C18H4Cl4N4S4 (P-1): theory against experiment

Volume: calculated: r2SCAN+rVV10 13.31 Å³/atom; PET-MAD-S 1.6+D3(BJ) (machine-learned potential) 13.55 Å³/atom; HSE06+D3 14.22 Å³/atom; r2SCAN+D3(BJ) 13.5 Å³/atom; rVV10 13.39 Å³/atom | lab: 13.47 Å³/atom (93 K, diffraction)